Simulation summary

At the r²SCAN level, rock-salt IK shows a high-frequency dielectric constant ε$_{∞}$ of 2.73. When it is measured, the electronic permittivity is 2.62. At the PBEsol level, full-Heusler MnPd$_{2}$Sn shows a total magnetic moment per atom of 1.0 μB/atom. In experiments on MnPd2Sn (Fm-3m), the saturation moment per atom is 1.05 μB.